First-principles data

CuYGeS4 (I-4) | DFT-HSE06 | theoretical direct band gap: 2.084 eV
KYS2 (No. 194) | DD-r2SCANH | theoretical band gap: 4.04 eV; vs measured: KYS2 (R-3m): band gap = 4.01 eV (doped, band edge in photoluminescence excitation)